[DFT (PBE)] WN (space group I4/mmm), -1.2% biaxial strain in the (001) plane: strain normal to the (001) plane = 1.676 %
[DFT (PBEsol)] AgAl4 (space group P-6m2), biaxially strained by -2% in the (11-20) plane: volume = 16.0 Å³ per atom
[HSE06 hybrid DFT] TiGeO4 (space group P-4m2), at 8 GPa: theoretical band gap = 3.64 eV
[GW (G0W0 from PBE)] rutile GeO2 (space group P42/mnm), at 5 GPa: theoretical band gap = 3.62 eV; vs measured: GeO2 (rutile, P42/mnm) at ambient pressure: band gap = 4.68 eV (10 K, optical absorption)
[DFT (PBEsol)] Pd3Ni3In2Sb2 (space group Pmm2): lattice constant a = 4.192 Å, lattice constant b = 5.375 Å, lattice constant c = 7.533 Å, density = 9.477 g/cm³, mean distance to the nearest neighbour = 2.564 Å
[PBE0@PBE] InAl2N3 (space group Cmc21): theoretical smallest direct gap = 4.136 eV
[DFT (PBEsol)] W3GeSi5 (space group Cm), ε_[010] = +1.5%, uniaxial: energy relative to the unstrained cell = 4.172 meV/atom, uniaxial stress, positive in tension = 6.496 GPa
[vdW-DF-cx] Sc5AlN6 (space group P31m): theoretical smallest direct gap = 0.728 eV